First-principles data

CaNiPN, slab cut parallel to the (100) plane, ~7 Å thick, indexed on the ordered crystal's axes, outermost Ca replaced by Ba | PBEsol+DMFT | computed bandgap energy 0.00 eV
NaHSe (Ama2) | B3PW91 | computed bandgap energy 3.67 eV
Ba8As4SeS (F-43m, No. 216) | SCAN0 | computed bandgap energy 2.31 eV
strontium pyroniobate (C2/m, No. 12), (110) surface plane, 5.6 Å thick layer | HSE03 | computed bandgap energy 5.19 eV; vs experimental value: bulk Sr2Nb2O7 (layered perovskite, Cmc21): band gap = 4.0 eV
V3PtN (C2/m), (100) surface, 17.6 Å film | PBEsol | computed bandgap energy 0.00 eV
Rh2ZnPdBi8 (I4/mmm, No. 139) | HSE06 | computed bandgap energy 0.00 eV
Hf2CSi (P63/mmc, No. 194) | PBEsol | computed bandgap energy 0.00 eV
LaZnAl (Pnma, No. 62), (100) surface plane, 11.5 Å thick layer | HISS | computed bandgap energy 0.00 eV
YNi4Ga2Al (R-3m, No. 166), (11-20) surface plane, 10.0 Å thick layer | HISS | computed bandgap energy 0.00 eV
HfZr4N (P-1, No. 2), (110) surface plane, 7.4 Å thick layer | HSE03 | computed bandgap energy 0.00 eV
Ga2Al2NP3 (Cm, No. 8), (010) surface plane, 5.5 Å thick layer | HISS | computed bandgap energy 1.59 eV
LaCu2InO4 (P-3m1, No. 164), (11-20) surface plane, 7.2 Å thick layer | HSE06 | computed bandgap energy 1.96 eV
LaCuAl3 (Fmm2, No. 42) | HSE06 | computed bandgap energy 0.00 eV
HfIrGe (Pnma, No. 62), (100) surface plane, 9.7 Å thick layer | HSE06 | computed bandgap energy 0.00 eV; vs experimental value: bulk HfIrGe (Pnma): band gap = 0 eV (a metal, no gap)
Sb4SiSe4S4 (Imm2) | MN15-L | computed bandgap energy 1.05 eV
Sr2Ni2Sn2N (C2/m, No. 12), (010) surface plane, 6.2 Å thick layer | r2SCAN | computed bandgap energy 0.00 eV
NbPt2Pd6 (C2/m, No. 12) | HISS | computed bandgap energy 0.00 eV
IrPdSi2 (Pmc21), (010) surface, 12.1 Å film | r2SCAN | computed bandgap energy 0.00 eV
K2TiBr4I2 (C2/m) | HSE12 | computed bandgap energy 2.81 eV
Hf2CrRh (P4/mmm, No. 123), (110) surface plane, 9.0 Å thick layer | HSE06 | computed bandgap energy 0.00 eV
TaGa2Al (I4/mmm, No. 139), (100) surface plane, 15.2 Å thick layer | HSE06 | computed bandgap energy 0.00 eV
Mo2S3Te (Pmc21, No. 26), freestanding sheet, 1-layer | TASK | computed bandgap energy 1.55 eV
Sc2HfGa, slab cut parallel to the (110) plane, roughly 9 angstroms thick, using the ordered phase's crystallographic axes | HSE06 | computed bandgap energy 0.00 eV
Ge3SnSiC3 (Cm, No. 8) | vdW-DF-cx | computed bandgap energy 0.22 eV